Calculated properties

crystal, symmetry, case, experimental value, theory, result
GeBr4, P-43m, +1.5% biaxial strain in the (001) plane, "unstrained GeBr4 (P21/c): volume = 34.68 Å³/atom (93 K, diffraction)", SevenNet-0+D3(BJ) (machine-learned potential), mean atomic volume 38 A^3/atom
Cs2YAgCl6, "Fm-3m, #225", -2% biaxial strain in the (001) plane, -, DFT-PBEsol, mh* (harmonic average over directions) 0.768 m₀; total energy per atom referenced to zero strain 4.186 meV/atom; average of the two in-plane principal stresses (tension taken as positive) -1.159 GPa
YZn3PAs2, P-6m2, -, -, DFT (LDA), calculated band-gap energy 0.5 eV
Mg2ZnO3, "Immm, #71", -, -, SevenNet-l3i5 (machine-learned potential), mean atomic volume 10 A^3/atom